Computed values

GGA-PBE gives KAg₃Se₂ in C2/m a unit-cell edge length a of 16.69 angstrom, a lattice parameter b of 4.423 angstrom, a unit-cell edge length c of 8.939 angstrom, a density of 5.797 g/cm^3, a mean nearest-neighbour (NN) spacing of 2.769 angstrom and a ∠(a, c) of the conventional cell of 115.3 degrees. Measurements on it find a = 16.61, b = 4.384, c = 8.759 Å (crystal structure determination, on the paper's own axes). GGA-PBEsol predicts that a neutral vacant Rh site (Va_Rh) (11-fold site) in Rh₃Si₂ in P-3m1 (under -1% of biaxial strain in the (0001) plane, 30-atom cell) has a DOS within ~0.4 eV of EF of 0.268 states/eV per atom.